Computed values

Calculations on wurtzite InSb (optimized starting from the Cmc2_1 phase) with PET-MAD-S 1.6 (machine-learned potential) yield a C44 of 16.49 GPa, a ΔE relative to the WZ phase of 0.00 meV atom⁻¹, a ν_VRH of 0.298, an empirical-model Hv of 3.078 GPa, an aggregate compressional wave velocity VP of 3.552 km/s and a shear sound speed (polycrystalline) of 1.905 km/s. In the lab, InSb (F-43m) shows a longitudinal speed of sound of 3.4 km/s and a transverse speed of sound of 1.91 km/s (293 K). In the lab, InSb (sphalerite, F-43m) shows a Poisson's ratio of 0.27. In the lab, InSb (zincblende, F-43m) shows a Knoop hardness of 223 kgf/mm² (300 K).
With GGA-PBEsol, we obtain for Ta3N5 [Cmcm] (-1% biaxial strain in the (001) plane) a harmonic average of the effective mass of holes over crystal directions of 0.520 mₑ, an E(ε) − E(0) of 4.237 meV atom⁻¹ and a ⟨σ∥⟩ (tension positive) of -5.256 GPa.
With GGA-PBEsol, we obtain for ordered Zr0.5Ti0.5O2 [Cm] a theoretical bandgap of 3.1 eV. When Zr0.5Ti0.5O2 (alloy, Pbcn) is measured, the band gap is 3.65 eV (diffuse reflectance at room temperature).
Calculations on K2SeO [P63mc] (+0.8% [0001] uniaxial strain) with LDA yield a cell volume per atom of 23 Å³/atom.
With GGA-PBEsol, we obtain for In2GaP2As [Imm2] an a-axis lattice constant of 4.104 Å, a unit-cell edge length b of 12.27 Å, a lattice parameter c of 5.811 Å, a mass density of 4.950 g/cm^3 and an average nearest-neighbor distance of 2.437 Å.
Calculations on ordered Ta0.5Nb0.5MoC [P3m1] with GGA-PBEsol yield an a-axis lattice constant of 3.080 Å, a lattice parameter c of 9.467 Å, a mass density of 10.46 g/cm^3 and an average nearest-neighbor distance of 2.128 Å.
With PET-OMat-S (machine-learned potential), we obtain for MnNiF4 [Cmmm] ((001)-plane biaxial strain: +2%, cell clamped out of plane) an E(ε) − E(0) of 5.903 meV atom⁻¹ and a ⟨σ∥⟩ (tension positive) of 3.536 GPa.
Calculations on ordered GeS0.5Se1.5 [P3m1] with PBE+D3(BJ) (remark: without LO-TO splitting) yield a highest Γ-point phonon frequency of 347 cm^-1.
Calculations on CdSiSeTe2 [R3m] with LDA yield a bulk modulus of 37 GPa.
With TPSS, we obtain for a sheet of SnBiInTe4 an electron effective mass m* of 0.27 mₑ.
Calculations on Ti2N2S [Cmc21] with SevenNet-l3i5+D3(BJ) (machine-learned potential) yield a lowest ω_opt(Γ) (< 0 if imaginary) of 73.11 cm^-1.
Calculations on ZnZrO3 [R3c] with GGA-PBE (remark: doubtful: it includes the strain energy of another functional's geometry) yield a formation energy from the elements of -2.5 eV per atom.
With GGA-PBE, we obtain for ordered Al0.5Ga0.5N [P3m1] (-1.5% strain along [1-100], no Poisson relaxation) an average nearest-neighbor distance of 1.912 Å, a shortest N–X distance (X in the first shell) of 1.902 Å and a distance from N to its farthest first-shell neighbor of 1.976 Å.
With GFN1-xTB (tight binding), we obtain for rock salt InN [Fm-3m] (unrelaxed symmetry: Cmcm) an energy relative to zinc blende of 136.7 meV atom⁻¹.
With EAM (force field), we obtain for CuCo2Ni3 [C2/m] a bulk modulus of 172 GPa.
Calculations on TiSiO4 [C2] with GGA-PBEsol yield a theoretical bandgap of 3.6 eV.